intermetallic VAu₅ (P4/mmm) | TM (remark: not the ground state; doubtful) | E_form 0.0 eV per atom
intermetallic VIr (P2₁/m) | DFT (LDA) (remark: doubtful) | mean density of states in a window of roughly ±0.2 eV centred on E_F 1.326 states/eV per atom | average electron speed at the Fermi level 2.873 10⁵ m/s
titanium niobium boride Ti₂NbB₂ (P4/mbm) | rev-vdW-DF2 | E_form -0.6 eV per atom
intermetallic V₂MoFe (Fm3̄m) | WC | mean density of states in a window of roughly ±0.2 eV centred on E_F 0.567 states/eV per atom
ScHf3N4 (Cmmm) | DFT-PBEsol | V/N 11 Å³/atom
tantalum cadmium carbide Ta₂CdC (P6₃/mmc) | DFT-r2SCAN | electron-phonon resistivity at 300 K 42 μΩ-cm
cadmium vanadium oxide Cd₂VO₄ (C2/m) | DFT-HSE06 | E_form -1.6 eV per atom
titanium molybdenum nitride TiMoN₂ (Pmmn) | OFR2 (remark: doubtful: it includes the strain energy of another functional's geometry) | E_form -1.3 eV per atom
Ca₂GeAl (Cmcm) | DFT-r2SCAN | ρ 3.148 g/cc | mean nearest-neighbour distance 2.914 Å | a-axis length 9.029 Å | lattice constant b 7.725 Å | length of lattice vector c 5.439 Å | mean Ge-site bond distance (CN = 2) 2.763 Å
rubidium indium gallium sulfide Rb₂InGaS₄ (P2/m) | DFT-PBEsol (remark: doubtful) | hole conductivity effective mass (directional harmonic mean) 0.815 m_0
ScZrNi2 (Fm-3m), on the lattice of ScZrRu2 | DFT-r2SCAN | mean density of states in a window of roughly ±0.2 eV centred on E_F 0.854 states/eV per atom | average electron speed at the Fermi level 4.117 10⁵ m/s | largest on-site spin moment 0.000 μB
Ti2MoB2 (P4/mbm) | PET-MAD-S 1.6 (machine-learned potential) | incompressibility 191 GPa
manganese iridium cobalt germanide MnIrCoGe (F4̄3m), at 9 gigapascals | WC | net magnetic moment μ 1.2 μB per atom
titanium ruthenium phosphide Ti₂Ru₃P₂ (R3m) | DFT-PBEsol (remark: without LO-TO splitting) | highest-frequency Γ mode without LO–TO splitting 329 1/cm
MgZnSn2As4 (I-4) | PET-OMat-S (machine-learned potential) | E_form -0.2 eV per atom
potassium thallium indium chloride K₂Tl₃InCl₆ (C2), in the K₂Tl₃InBr₆ lattice | DFT-r2SCAN (remark: without LO-TO splitting) | highest-frequency Γ mode without LO–TO splitting 133 1/cm
intermetallic Zr₃Sn (Pm3̄m) | HISS (remark: doubtful: the k-mesh, or the interpolation on it, may be too coarse) | mean density of states in a window of roughly ±0.2 eV centred on E_F 0.744 states/eV per atom | average electron speed at the Fermi level 3.309 10⁵ m/s
BaCu2S2 (P-3m1) | DFT-PBEsol | V/N 19 Å³/atom; vs expt.: BaCu2S2 (Pnma): volume 19.67 Å³/atom (diffraction)
CoSnGe (F-43m) | DFT (LDA) | V/N 17 Å³/atom
ZrTiSe₂Te₂ (P3m1) | vdW-DF2 | mean density of states in a window of roughly ±0.2 eV centred on E_F 0.423 states/eV per atom
full-Heusler LiIrGa₂ | MS2 | E_form -0.5 eV per atom
intermetallic MoW₂Rh₅ (Amm2) | MACE-MPA-0 (machine-learned potential) | incompressibility 306 GPa
Pb₄Cd₂S₃Se₃ (C2/m) | MACE-MPA-0 (machine-learned potential) | V/N 26 Å³/atom
mercury lead selenide HgPbSe₂ (P4̄m2), ε_biax = +2% in the (110) plane | mBEEF | V/N 35 Å³/atom